In the lab, SmScO3 (Pnma) shows a volume of 12.70 Å³/atom (diffraction). With LAK, we obtain for SmScO3 (Pnma) a volume of 13 Å³/atom.

As measured, Er2CdS4 (Fd-3m) has a volume of 24.42 Å³/atom (diffraction). Calculations on spinel Er2CdS4 with revTPSS yield a volume of 25 Å³/atom.

Experiment gives ZnSnAs2 (I-42d) a volume of 25.04 Å³/atom (diffraction). With optB86b-vdW, we obtain for chalcopyrite zinc tin arsenide (I-42d, No. 122) a volume of 26 Å³/atom.

With revPBE+D3, we obtain for Laves phase CsBi2 a volume of 38 Å³/atom.

When K2O (Fm-3m) is measured, the volume is 22.22 Å³/atom (diffraction). With r2SCAN+D3, we obtain for antifluorite potassium oxide a volume of 21 Å³/atom.

Measurements on Sb2Te2Se (R-3m) find a volume of 30.32 Å³/atom (302 K, diffraction). Calculations on tetradymite-type Sb2Te2Se with vdW-DF3-opt2 yield a volume of 31 Å³/atom.

Measurements on CdCl2 (R-3m) find a volume of 24.94 Å³/atom (diffraction). Calculations on CdCl2 (cadmium chloride) (R-3m, No. 166) with HSE06 yield a volume of 28 Å³/atom.

Experimentally, Na3MoO4Cl (P4/nmm) has a volume of 16.66 Å³/atom (296 K, diffraction). With r2SCAN+D4, we obtain for Na3MoO4Cl (P4/nmm) a volume of 16 Å³/atom.

When Cs2CdSn3Se8 (P212121) is measured, the volume is 33.44 Å³/atom (293 K, diffraction). Calculations on Cs2CdSn3Se8 (P212121, No. 19) with PBE yield a volume of 38 Å³/atom.

In the lab, Na2In2GeS6 (Cc) shows a volume of 25.07 Å³/atom (293 K, diffraction). With HSEsol, we obtain for Na2In2GeS6 (Cc, No. 9) a volume of 25 Å³/atom.

When ScCu (Pm-3m) is measured, the volume is 17.26 Å³/atom (diffraction). Calculations on CsCl-type ScCu with PET-MAD (a learned potential that was trained on r2SCAN), at its own relaxed structure and not DFT's yield a volume of 17 Å³/atom.

Measurements on CrCl3 (P3212) find a volume of 22.60 Å³/atom (diffraction). With LDA, we obtain for CrCl3 (C2/m) a volume of 20 Å³/atom.

Measurements on HoAu3 (Pmmn) find a volume of 19.13 Å³/atom (diffraction). With AM05, we obtain for HoAu3 (Pmmn) a volume of 19 Å³/atom.

In experiments on In2BP3O12 (P63/m), the volume is 12.42 Å³/atom (293 K, diffraction). Calculations on In2BP3O12 (P63/m, No. 176) with revTPSS yield a volume of 13 Å³/atom.

Experimentally, FeSe2 (Pnnm) has a volume of 16.58 Å³/atom (diffraction). With r2SCAN, at 300 K with vibrations, we obtain for orthorhombic iron diselenide a volume of 17 Å³/atom.

As measured, RbPb2Br5 (I4/mcm) has a volume of 32.05 Å³/atom (diffraction). Calculations on RbPb2Br5 (I4/mcm, No. 140) with PBE yield a volume of 35 Å³/atom.